Calculated properties

## PdAu₄Ag₃ (I4/mmm), +2.4% biaxial strain in (001), no Poisson relaxation
PBEsol+DMFT results
calculated band gap: 0.0 eV

## VCo (Pm-3m), +1.5% uniaxial strain along [111]
PBEsol+DMFT results
calculated band gap: 0.0 eV

## Rb₂MoOCl₅ (I4mm), +2% biaxial strain in (110), no Poisson relaxation
GGA-PBEsol results
remark: doubtful
electron effective mass: 1.78 m_0

## La2NiTiO6 (R-3)
HSEsol results
remark: not the ground state
calculated band gap: 4.2 eV

## NaLaTi₂O₆ (sodium lanthanum titanate) (P4/mmm)
GGA-PBEsol results
atomic volume: 12 A^3/atom

## K₃Rb₃H₄Br₂ (C2)
HISS results
Debye temperature (elastic): 180.0 K

## Cd₂Hg₂S₃Se (Pm), under biaxial strain of -2.25% in the (010) plane
PET-MAD-S 1.6 (machine-learned potential) results
strain energy per atom: 6.181 meV per atom
average in-plane normal stress (+ tensile, − compressive): -1.669 GPa

## W₃MoO₁₂ (I4mm)
B3LYP results
calculated band gap: 1.8 eV

## β-MoB (Cmcm), -0.8% uniaxial strain along [010]
r²SCAN+D3(BJ)-ATM results
atomic volume: 10 A^3/atom
expt.: unstrained MoB (I41/amd): volume 10.23 Å³/atom (diffraction)

## RuIr₆Ag₃ (P3m1)
GGA-PBEsol results
atomic volume: 15 A^3/atom

## Sc3CoGa3Ge2 (P-62m)
GGA-PBEsol results
DOS near EF (about ±0.2 eV): 0.304 states/eV per atom
VRH shear modulus G: 76.80 GPa
isotropic Young's modulus in the Voigt–Reuss–Hill (VRH) scheme: 186.3 GPa
C11: 192.0 GPa
C12: 60.30 GPa
C13: 67.05 GPa

## Ag₂Cu₃ (R3̄m)
r²SCAN results
crystal density: 9.653 g/cm^3
average nearest-neighbor distance ⟨dNN⟩: 2.579 Å
lattice parameter along the a axis: 2.741 Å
lattice parameter c: 32.24 Å
mean Ag-site bond distance (CN = 12): 2.788 Å

## Ta₂SnSe₄ (Imm2), under biaxial strain of +1.2% in the (100) plane
GGA-PBEsol results
atomic volume: 23 A^3/atom

## Ge₃C₂ (I4̄m2)
GFN1-xTB (tight binding) results
atomic volume: 16 A^3/atom

## AgInTe2 (I-42d)
PET-OMAD-S+D3(BJ) (machine-learned potential) results
C44: 20.76 GPa
Poisson's ratio from the Hill-averaged bulk and shear moduli: 0.365
longitudinal wave velocity of the polycrystalline aggregate: 3.331 km/s
polycrystalline shear wave velocity: 1.537 km/s
Debye temperature (elastic): 162.5 K
expt.: longitudinal speed of sound 3.159 km/s (diamond-like, ceramic, ultrasonic resonance interference), transverse speed of sound 1.5 km/s (at room temperature, by ultrasonic pulse-echo, on a polycrystal), Debye temperature 156 K (chalcopyrite, calorimetric, 0 K value, low-temperature specific heat)

## MgTi₃Ru₄ (R3̄m)
AM05 results
remark: doubtful: it includes the strain energy of another functional's geometry
E_f: -0.5 eV per atom